Calculated properties

In experiments on unstrained In (I4/mmm), the plasma energy is 10.9 eV (unrestricted Drude plus two-Lorentz fit). We ran PBEsol on In (I4/mmm) (+1.2% [100] uniaxial strain) and found that its density of states within about 0.2 eV of the Fermi energy is 0.444 states/eV per atom, its average electron speed at the Fermi level is 15.05 10⁵ m/s, its direction-averaged Drude plasma frequency is 10.78 eV and its ρ × λ (directional average) is 6.867 10⁻¹⁶ Ω m².
We ran PBEsol on SrCu2Si2 (I4/mmm) and found that its density of states within about 0.2 eV of the Fermi energy is 0.319 states/eV per atom, its isotropic shear modulus μ (Hill approximation) is 60.87 GPa, its E_VRH is 150.4 GPa, its single-crystal elastic constant C11 is 183.3 GPa, its single-crystal elastic constant C12 is 31.78 GPa and its single-crystal elastic constant C13 is 63.51 GPa.